{"formula": "Sn2Ge2S3Se5", "sg": "Pm", "case": "2D sheet, layer count 3", "xc": "HSE06+D3", "calculated band gap Eg [eV]": 1.03}
{"formula": "1T-tantalum disulfide", "case": "2D sheet, layer count 2", "xc": "rev-vdW-DF2", "calculated band gap Eg [eV]": 0.00}
{"formula": "Cs2NiPo2", "sg": "Immm", "xc": "DFT-PBEsol", "calculated band gap Eg [eV]": 0.20}
{"formula": "TiTaMoRh", "sg": "F-43m", "xc": "r2SCAN+SOC", "calculated band gap Eg [eV]": 0.00}
{"formula": "Sc3Pt2Sn3", "sg": "P-62m", "case": "(10-10) facet, 6.4 Å thick film", "xc": "DFT-PBEsol", "calculated band gap Eg [eV]": 0.00}
{"formula": "Zn2SiSe4", "sg": "I-42d", "xc": "sX-LDA", "calculated band gap Eg [eV]": 1.95}
{"formula": "SrIr2Si2", "sg": "I4/mmm", "case": "(100) facet, 16.4 Å thick film", "xc": "HSE12", "calculated band gap Eg [eV]": 0.00}
{"formula": "KLiO", "sg": "Cmce", "case": "(001) facet, 6.4 Å thick film", "xc": "DFT-HSE06", "calculated band gap Eg [eV]": 2.98}
{"formula": "Cu2GaBS4", "sg": "Ama2", "xc": "GW (G0W0 from HSE06)", "calculated band gap Eg [eV]": 1.03}
{"formula": "HfZrO4", "sg": "Pmn21", "xc": "r2SCANh", "calculated band gap Eg [eV]": 4.49}
{"formula": "Ga5PAs3Sb", "sg": "Cm", "case": "(010) facet, 4.0 Å thick film", "xc": "DFT-HSE06", "calculated band gap Eg [eV]": 2.17}
{"formula": "PdGeBi", "sg": "C2/m", "case": "(001) facet, 15.0 Å thick film", "xc": "DFT-HSE06", "calculated band gap Eg [eV]": 0.00}
{"formula": "La3YAu4Ge4", "sg": "C2/m", "xc": "DFT-HSE06", "calculated band gap Eg [eV]": 0.00}
{"formula": "Sc3In2Te6", "sg": "C2/m", "xc": "r2SCAN+D3(BJ)-ATM", "calculated band gap Eg [eV]": 0.00}
{"formula": "Nb4AlSiC2", "sg": "P-6m2", "case": "(11-20) surface, 4.7 Å film", "xc": "DFT-HSE06", "calculated band gap Eg [eV]": 0.00}
{"formula": "Zn2Cd2SSeTe2", "sg": "P-4", "xc": "DFT-r2SCAN", "calculated band gap Eg [eV]": 1.44}
{"formula": "Ru3Ag2Cu2", "sg": "P-1", "xc": "DFT-HSE06", "calculated band gap Eg [eV]": 0.00}
{"formula": "Cs2RbScF6", "case": "(110) slab, ca. 13 Å thick, in the ordered crystal's own setting, outermost F sites occupied by H", "xc": "HISS+SOC", "calculated band gap Eg [eV]": 4.53}
{"formula": "Hf2WTiO8", "sg": "Immm", "case": "(010) facet, 10.0 Å thick film", "xc": "DFT-r2SCAN", "calculated band gap Eg [eV]": 0.00}
{"formula": "ZrTiAg", "sg": "P4/nmm", "xc": "MS-B86bl", "calculated band gap Eg [eV]": 0.00}
{"formula": "ordered Cs0.5Li0.5I", "sg": "P4/nmm", "xc": "GW (G0W0 from PBEsol)", "calculated band gap Eg [eV]": 5.02}
{"formula": "Hf2IrAl3", "sg": "P63/mmc", "case": "(10-10) facet, 13.5 Å thick film", "xc": "DFT-PBEsol", "calculated band gap Eg [eV]": 0.00}
{"formula": "tin telluride (SnTe)", "sg": "Pnma", "case": "2D sheet, layer count 2", "xc": "r2SCAN+rVV10", "calculated band gap Eg [eV]": 0.62, "experiment": "SnTe (ferroelectric distorted rock salt, 1 unit cell thick, Fm-3m): band gap 1.5 eV (few layers, film, 0.63 nm, (001) face, 4.7 K, scanning tunneling spectroscopy)"}
{"formula": "V7Ru5", "sg": "Cmmm", "xc": "DFT-HSE06", "calculated band gap Eg [eV]": 0.00}
{"formula": "CuInSeS", "sg": "Cc", "xc": "DFT (LDA)", "remark": "doubtful: the gap is so narrow that the bands may be crossed or inverted", "calculated band gap Eg [eV]": 0.04, "experiment": "CuInSeS (alloy, I-42d): band gap 1.2 eV"}
{"formula": "Ti3IrO", "sg": "Cmcm", "case": "(110) facet, 8.6 Å thick film", "xc": "r2SCAN+rVV10", "calculated band gap Eg [eV]": 0.00}
{"formula": "VSn2", "sg": "I4/mcm", "xc": "BEEF-vdW", "calculated band gap Eg [eV]": 0.00}
{"formula": "Rh2Pd3", "case": "(0001) slab, approximately 11 Å thick, {111} in cubic notation, with cobalt replacing the outermost rhodium", "xc": "DFT-HSE06", "calculated band gap Eg [eV]": 0.00}
{"formula": "WSTe", "sg": "R3m", "case": "2D sheet, layer count 2", "xc": "HSE06+D3", "calculated band gap Eg [eV]": 1.10}
{"formula": "Cs5CuBi2", "sg": "R-3m", "xc": "DFT-HSE06", "calculated band gap Eg [eV]": 0.96}
{"formula": "Pt3Pd2Zn4", "sg": "P-3m1", "xc": "r2SCAN+rVV10+SOC", "calculated band gap Eg [eV]": 0.00}
{"formula": "Hf2N2O", "sg": "I4/mmm", "xc": "DFT-HSE06", "calculated band gap Eg [eV]": 3.04}